Calculated properties

Mg$_{5}$LaY$_{2}$ in I4/mmm, no. 139 by r2SCAN -> density of states within about 0.4 eV of the Fermi level 0.715 states/eV per atom
Hf$_{4}$ZnInN$_{2}$ in P$\bar{6}$m2, no. 187, neutral vacancy on the hafnium sublattice (site 2 of 2), 32-atom supercell by LDA -> density of states within about 0.4 eV of the Fermi level 0.404 states/eV per atom
K2PtCl6-type K$_{2}$RuBr$_{6}$, chlorine substituting for bromine, 1 out of 24 by r2SCAN (remark: doubtful: the cells may be in different spin or electronic states, so their differences needn't come from the stated change) -> density of states within about 0.4 eV of the Fermi level 0.292 states/eV per atom
Ta$_{2}$PdNiSi$_{4}$ in Pm, no. 6 by GAM -> density of states within about 0.4 eV of the Fermi level 0.423 states/eV per atom
A15 Mo$_{3}$Al in Pm$\bar{3}$n, no. 223, niobium substituting for aluminum, 1 out of 8 by r2SCAN-L -> density of states within about 0.4 eV of the Fermi level 0.515 states/eV per atom
MnFeBr$_{4}$ in R$\bar{3}$m, no. 166 by r2SCAN -> density of states within about 0.4 eV of the Fermi level 0.375 states/eV per atom, spin polarisation near the Fermi level -99.99 %, largest spin moment on one atom 4.598 μB
FeRh$_{5}$Pt$_{4}$ in P4/mmm, no. 123 by AM05 (remark: not the ground state) -> density of states within about 0.4 eV of the Fermi level 1.464 states/eV per atom, spin polarisation near the Fermi level 3.47 %, largest spin moment on one atom 2.458 μB
Mg$_{3}$Ni$_{4}$P$_{4}$ in C2/m, no. 12, cobalt substituting for nickel, 1 out of 12 by HSE06 -> density of states within about 0.4 eV of the Fermi level 0.281 states/eV per atom
Y$_{8}$GeP$_{3}$Se$_{4}$ in R$\bar{3}$m, no. 166 by HSE06 -> density of states within about 0.4 eV of the Fermi level 0.262 states/eV per atom
Pt$_{2}$NiCuAl$_{6}$ in Cm, no. 8 by MS-PBEl -> density of states within about 0.4 eV of the Fermi level 0.206 states/eV per atom
TaCo$_{2}$Al in Fm$\bar{3}$m, no. 225 by PBEsol -> density of states within about 0.4 eV of the Fermi level 0.535 states/eV per atom, spin polarisation near the Fermi level -0.54 %, largest spin moment on one atom 0.994 μB [experimental value: ordered moment 0.75 μB (for Co)]
Ba2GaTe4 in P21/m, neutral Te vacancy (site 3 of 3), 28-atom cell by PBEsol (remark: doubtful) -> density of states within about 0.4 eV of the Fermi level 0.025 states/eV per atom
β-Nb$_{2}$C, nitrogen substituting for carbon (site 2 of 2), 1 out of 9 by r2SCAN+SOC -> density of states within about 0.4 eV of the Fermi level 0.406 states/eV per atom
Y4Pd3Ge in Pmm2, neutral Y vacancy (next to 1 Ge and 6 Pd), 32-atom cell by HSE06 -> density of states within about 0.4 eV of the Fermi level 0.459 states/eV per atom
Au$_{4}$AgCu$_{2}$Sn$_{5}$ in P3m1, no. 156, neutral vacancy on the tin sublattice (site 4 of 5), 36-atom supercell by HSE06 (remark: doubtful) -> density of states within about 0.4 eV of the Fermi level 0.312 states/eV per atom
L12 ScAl$_{3}$ in Pm$\bar{3}$m, no. 221 by r2SCAN+rVV10 -> density of states within about 0.4 eV of the Fermi level 0.306 states/eV per atom
Sc$_{3}$PdCu$_{8}$ in P3m1, no. 156, neutral palladium on the copper site (site 3 of 4), 36-atom supercell by r2SCAN+SOC -> density of states within about 0.4 eV of the Fermi level 0.567 states/eV per atom
CuMn$_{4}$GaSe$_{8}$ in I$\bar{4}$m2, no. 119 by r2SCAN -> density of states within about 0.4 eV of the Fermi level 0.359 states/eV per atom, spin polarisation near the Fermi level 93.56 %, largest spin moment on one atom 4.085 μB
Sn$_{5}$Ge$_{2}$Si$_{3}$ in Imm2, no. 44, neutral vacancy on the germanium sublattice (site 2 of 2), 30-atom supercell by PBEsol -> density of states within about 0.4 eV of the Fermi level 0.271 states/eV per atom
SrAu$_{2}$Ga$_{2}$ in Cmme, no. 67, mercury substituting for gallium (5-fold site), 1 out of 12 by PBEsol -> density of states within about 0.4 eV of the Fermi level 0.430 states/eV per atom
MoCr$_{4}$Pt in F$\bar{4}$3m, no. 216 by HSE06 -> density of states within about 0.4 eV of the Fermi level 0.749 states/eV per atom
Y$_{8}$ZnAl$_{2}$ in P$\bar{1}$, no. 2 by HSE06 -> density of states within about 0.4 eV of the Fermi level 0.768 states/eV per atom
Ru12AlGa2 in I4/m by SOGGA -> density of states within about 0.4 eV of the Fermi level 1.146 states/eV per atom, energy of mixing from Ru4Ga and Ru4Al in the I4/m structure -1.178 meV/atom
ScCuGa$_{2}$ in P4/mmm, no. 123, niobium substituting for scandium, 1 out of 8 by BEEF-vdW -> density of states within about 0.4 eV of the Fermi level 0.472 states/eV per atom